{"compound": "CoNiB2", "space_group": "Amm2", "method": "r2SCAN", "density of states N(E) averaged over approximately EF ± 0.2 eV [states/eV per atom]": 0.485, "mean Fermi velocity ⟨vF⟩ [10⁵ m/s]": 3.503}
{"compound": "HfWZr2C4", "space_group": "Pmmm", "system": "same cell size and shape as HfWTi2C4", "method": "optB88-vdW", "density of states N(E) averaged over approximately EF ± 0.2 eV [states/eV per atom]": 0.301}
{"compound": "La2Ni3Ga", "space_group": "P-6m2", "method": "r2SCAN", "phonon resistivity ρph perpendicular to c at T = 300 K [μΩ cm]": 48.42, "ρph(300 K) along c [μΩ cm]": 73.83, "dimensionless electron–phonon coupling λel-ph": 0.536, "electronic mean free path ℓ at 300 K [nm]": 4.219}
{"compound": "VP", "space_group": "P-6m2", "measured": "VP (P63/mmc): volume = 13.62 Å³/atom (diffraction)", "method": "r2SCAN", "average volume per atom [Å3/atom]": 13.2}